Q: What does rigid-ion Morse (force field) give for the magnesium manganese oxide Mg$_3$MnO$_4$ [C2/m] (-0.75% uniaxial strain parallel to [001])?
A: The strain energy is 0.409 meV per atom and the uniaxial stress (tension positive) is -1.776 GPa.

Task: estimate the PET-OMat-S (machine-learned potential) result for MgCoO3 [Pm-3m].
Answer: atomic volume 10.0 Å³/atom

Q: What does r²SCAN give for titanium mononitride (TiN) [P6$_3$/mmc]?
A: The formation energy is -1.68 eV atom⁻¹.
In experiments on TiN (fcc metal lattice, Fm-3m), the formation enthalpy is -337.9 kJ/mol (298 K).

Q: What does MACE-MPA-0 (machine-learned potential) give for Ge$_9$Si$_5$ [R3m] (remark: without LO-TO splitting)?
A: The highest optical phonon frequency at Γ is 375 cm⁻¹.

Q: What does rVV10 give for MoPtTe4 [P-6m2]?
A: The B$_0$ is 37 GPa.

Task: estimate the LDA result for B2NAs [P-3m1].
Answer: calculated E$_g$ 0.00 eV

Q: What does r²SCAN give for alpha-cristobalite silicon dioxide ((001) plane strained biaxially by +1.2%)?
A: The calculated minimum direct band gap is 6.070 eV.
In experiments on unstrained SiO2 (P42/mnm), the optical gap is 8.75 eV (single crystal, 290 K, optical absorption threshold).

Task: estimate the PBE result for GeSi$_4$C$_4$Sn [P3m1] ((11$\bar{2}$0) plane strained biaxially by -0.8%).
Answer: a-axis lattice constant 3.291 Å, lattice constant c 14.07 Å, theoretical density 4.396 g/cm3, mean nearest-neighbour (NN) spacing 1.956 Å, minimum distance from Ge to its nearest neighbors 2.297 Å and maximum distance from Ge to its first-shell neighbors 2.398 Å

Task: estimate the PBEsol result for Zn$_2$SSe [P3m1] ((0001) plane strained biaxially by +3%).
Answer: a-axis lattice constant 3.997 Å, lattice constant c 6.265 Å, theoretical density 4.631 g/cm3, mean nearest-neighbour (NN) spacing 2.377 Å, minimum distance from Zn to its nearest neighbors 2.330 Å and maximum distance from Zn to its first-shell neighbors 2.455 Å

Task: estimate the r²SCAN result for 4H-germanium [P6$_3$/mmc] ((10$\bar{1}$0) plane strained biaxially by -1.5%).
Answer: atomic volume 22.3 Å³/atom
Measurements on unstrained Ge (Fd-3m) find a volume of 22.63 Å³/atom (298 K, diffraction).

Q: What does PBEsol give for SnGeSi$_2$O$_8$ [Cmm2] (+2.4% uniaxial strain parallel to [100])?
A: The maximum distance from Si to its first-shell neighbors is 1.908 Å.

Task: estimate the r²SCAN result for the lutetium oxide LuO$_2$ [P4/nmm].
Answer: theoretical density 10.71 g/cm3, mean nearest-neighbour (NN) spacing 2.276 Å, a-axis lattice constant 3.195 Å, lattice constant c 6.291 Å and mean first-shell distance at the O site 2.309 Å

Task: estimate the LDA result for SnCdSeTe [R3m] (remark: without LO-TO splitting).
Answer: highest optical phonon frequency at Γ 134 cm⁻¹

Q: What does PBE+U give for the gadolinium vanadium boride Gd$_2$VB$_2$ [Pnma]?
A: The formation energy is 0.16 eV atom⁻¹.

Task: estimate the PBEsol result for CrB-type CuZr (+3% uniaxial strain parallel to [001]).
Answer: a-axis lattice constant 3.149 Å, b-axis length 10.32 Å, lattice constant c 4.208 Å, theoretical density 7.521 g/cm3, mean nearest-neighbour (NN) spacing 2.661 Å and minimum distance from Zr to its nearest neighbors 2.752 Å
In the lab, unstrained CuZr (amorphous, metallic glass) shows a density of 7.33 g/cm³.

Task: estimate the PBEsol result for the zinc manganese silicide Zn$_2$MnSi [Fm$\bar{3}$m] (under 12 GPa pressure) (remark: doubtful).
Answer: near-Fermi-level density of states (DOS, window half-width ≈ 0.2 eV) 0.822 states/eV per atom and average electron speed at the Fermi level 4.261 10⁵ m/s

Task: estimate the GFN1-xTB (tight binding) result for Mo$_2$S$_3$Se [P3m1] (shear strain of +2.4% between the [11$\bar{2}$0] and [0001] directions) (remark: doubtful: it relaxed to a cell whose proportions differ from the given one's by over 8%).
Answer: min. optical phonon freq. at Γ (imag. as negative) 19.50 cm⁻¹

Task: estimate the LDA result for B2 YZn [Pm-3m] (+2% biaxial strain in the (111) plane).
Answer: min. optical phonon freq. at Γ (imag. as negative) 135.9 cm⁻¹

Task: estimate the PBEsol result for the cobalt tin fluoride CoSnF$_6$ [Fm$\bar{3}$m].
Answer: atomic volume 15.8 Å³/atom
When CoSnF6 (R-3) is measured, the volume is 13.65 Å³/atom (diffraction).

Task: estimate the PBEsol result for the titanium cobalt silicide TiCoSi [Pnma] (shear strain of +2.4% between the [100] and [010] directions).
Answer: mean nearest-neighbour (NN) spacing 2.357 Å, minimum distance from Co to its nearest neighbors 2.256 Å and maximum distance from Co to its first-shell neighbors 2.320 Å

Task: estimate the PW91 result for a two-dimensional crystal of BiSb$_3$Te$_6$.
Answer: electron affinity (EA) 4.31 eV

Q: What does r²SCAN give for NbMoSe$_3$Te [P3m1] (remark: doubtful: it includes the strain energy of another functional's geometry)?
A: The formation energy is -0.74 eV atom⁻¹.

Task: estimate the PBE result for La3Fe13B2 [P6/mmm].
Answer: maximum local spin moment 2.440 μ_B

Task: estimate the PBE result for wurtzite magnesium telluride (under uniaxial strain of +2.4% in the [0001] direction, other dimensions fixed) (remark: without LO-TO splitting).
Answer: highest optical phonon frequency at Γ 247 cm⁻¹

Task: estimate the SevenNet-l3i5 (machine-learned potential) result for TiAlAs2 [P-4m2].
Answer: C$_{44}$ 15.39 GPa, Poisson's ratio (Voigt–Reuss–Hill average) 0.411, longitudinal sound speed in the polycrystalline material 4.736 km s⁻¹, transverse sound velocity v$_t$ of the polycrystalline aggregate 1.843 km s⁻¹ and Θ$_D$ (elastic) 214.7 K

Task: estimate the PBE+D3(BJ) result for TaMoS$_2$Se$_2$ [P$\bar{6}$m2].
Answer: a-axis lattice constant 3.289 Å, lattice constant c 12.31 Å, theoretical density 7.184 g/cm3, mean nearest-neighbour (NN) spacing 2.496 Å, minimum distance from Mo to its nearest neighbors 2.529 Å and maximum distance from Mo to its first-shell neighbors 2.529 Å

Task: estimate the PBE result for a two-dimensional crystal of MoSSe.
Answer: in-plane ⟨Y$_{2D}$⟩ 113.2 N/m

Q: What does HSE06@PBE give for Ca$_4$P$_2$O [I4/mmm] (+2.25% (110) biaxial strain, out-of-plane dimension fixed)?
A: The calculated minimum direct band gap is 2.478 eV.

Task: estimate the HSE06+D3(BJ)-ATM result for the gallium aluminum nitride Ga$_6$AlN$_7$ [C2/m] (using the Sc$_6$AlN$_7$ cell parameters).
Answer: calculated minimum direct band gap 1.568 eV

Q: What does PET-OMAD-S (machine-learned potential) give for Zn2PbGeO6 [R3]?
A: The C$_{44}$ is 59.19 GPa.

Task: estimate the PBE result for GeSi4 [C2/m].
Answer: minimum distance from Si to its nearest neighbors 2.366 Å and maximum distance from Si to its first-shell neighbors 2.417 Å

Task: estimate the HSE06@PBE result for CaMgOS [P2$_1$/m] (Pm-type order, 50% pairs of dissimilar atoms).
Answer: calculated E$_g$ 3.35 eV